Computed values

[PBEsol] MoWSi₄ [C2/m], (100)-oriented surface, d_slab = 7.9 Å: D(E) averaged from about 0.2 eV below to about 0.2 eV above EF = 0.567 states/eV per atom
[PBE] NiAgCu2 [P21/m] (remark: doubtful: it includes the strain energy of another functional's geometry): E_form = 0.19 eV/atom
[PBE+D3(BJ)] AlInTe₂ [P-6m2]: conduction-band effective mass = 0.47 m_e
[PBEsol] MnP-type IrSi, (001)-oriented surface, d_slab = 6.3 Å: electron work function = 4.95 eV [experiment: IrSi (Pnma): work function = 5.08 eV (photoemission in UHV)]
[PET-OMat-S (machine-learned potential)] ZnMgO₂ [R-3m], neutral Zn-on-Mg antisite, 28-atom supercell, referenced to the pure elements: formation enthalpy = 2.82 eV
[HSE03] rhombohedral Bi₂Se₃, freestanding sheet, 3 monolayers: computed energy band gap = 0.68 eV [experiment: Bi2Se3 (tetradymite-type, 2 quintuple layers, R-3m): optical gap = 0.8 eV (few layers, film, 2 layers, optical absorption)]
[PBE+D3(BJ)] SnTiS₃Se [P3m1], substitutional vanadium on the Ti site, 1 out of 4 (remark: doubtful: the moment doesn't fit the electron count, so bands are partly filled on this k-mesh): net spin magnetic moment per cell = 1.251 μB, maximum site-projected spin moment = 1.181 μB
[PBE] VTiO₄ [I-4m2], (100)-oriented surface, d_slab = 7.5 Å: magnetic moment = 0.14 μB per atom
[SCAN] Al₂LuYO₆ [R32]: cell volume per atom = 9.9 Å^3/atom
[r2SCAN] LiNa₃H₈O₄Cl₄ [C2/m]: cell volume per atom = 13.1 Å^3/atom
[PBE] SiGe [Pmma], (100) surface, 5.9 Å film, hydrogen-capped (remark: doubtful: it includes the strain energy of another functional's geometry): surface energy referenced to the bulk and molecular H₂ = 0.190 J/m²
[PBEsol] HfZr3C3N [R3m], neutral Hf-on-Zr antisite (site 1 of 3), 32-atom cell, from the pure elements: formation enthalpy = -0.16 eV